Computed values

r²SCANh gives ZnHo2BaO5 (No. 62) an electronic part of the relative permittivity (εel) of 4.03. Experiment gives OsO2 (P42/mnm) a volume of 10.75 Å³/atom (diffraction). optB88-vdW gives rutile-type OsO2 an atomic volume of 10.9 A^3/atom.